Ge₃SSeTe (P3m1), neutral vacancy on the tellurium sublattice, 24-atom cell by PBEsol → average outward breathing displacement of the defect's nearest neighbours -0.153 Å, maximum host-atom displacement Δr_max 0.544 Å
YBiO₂Cl₂, 2D slab by PBEsol → E_form -2.2 eV/atom
beta-germanium nitride, indium at the germanium position, 1 in 12 by HSE06 → computed largest gap near EF 2.227 eV, computed E_gap (HOMO-LUMO) 0.000 eV, net spin magnetic moment per cell 1 μ_B, max. atomic spin moment ms 0.239 μ_B
(110) zinc-blende TlBi surface, 14.5 Å film by PBEsol+D3 (remark: doubtful: the cells may differ in a second way, such as a distortion that only some of them made, so their differences needn't come from the stated change) → DOS near EF (about ±0.2 eV) 0.179 states/eV per atom
RuIr₂NiAl₄ (Pmmm) by PBE → E_form -0.8 eV/atom
HgSn₃ (P6₃/mmc) by r2SCAN (remark: doubtful) → DOS near EF (about ±0.2 eV) 0.419 states/eV per atom
GaInAsSb (R3m), Se substituting for As, 1 in 7 by PBE → length of lattice vector a 4.428 Å, cell length c 21.59 Å, average distance from the dopant site to its 4 nearest neighbors 2.776 Å, change in cell volume per atom 1.549 %
Sb2SSeTe (R3m), sheet, 2 layers by PBE+D3(BJ) → cleaving energy 0.5 J m-2
cubic cesium cadmium chloride (Pm3̄m) by PBEsol → average electronic part of the relative permittivity 3.571, long-wavelength refractive index n∞ averaged over polarisation directions 1.890, birefringence n∥ − n⊥ relative to the optic axis 0.000 [experiment: CsCdCl3 (P63/mmc): refractive index = 1.737 (at 589 nm, in the basal plane, grain immersion in white light)]
(101̄0) WZ aluminum arsenide surface, 13.9 Å film by r2SCAN → computed min. direct gap 2.076 eV [experiment: bulk AlAs (F-43m): smallest direct gap = 3.02 eV (at room temperature)]
(100) MoGeSi surface (Pmn2₁), 6.8 Å film by PET-OMat-S (machine-learned potential) → surface energy σ 1.9 J m-2
AlInGaAs₃ (Cc) by GFN1-xTB (tight binding) → average volume per atom 24 A^3/atom
Sc₃InGa₂N₆ (P2/m) by PBE (remark: doubtful: it includes the strain energy of another functional's geometry) → E_form -0.8 eV/atom
ZrSi2N4 (Pm), neutral Si interstitial, 28-atom cell by r2SCAN → computed largest gap near EF 0.733 eV, computed E_gap (HOMO-LUMO) 0.417 eV
(010) Co₄HfZrSi₄ surface (C2/m), 7.4 Å film by r2SCAN → DOS near EF (about ±0.2 eV) 0.904 states/eV per atom
(112̄0) hexagonal PtPb surface, 6.5 Å film by SevenNet-l3i5 (machine-learned potential) → surface energy σ 0.6 J m-2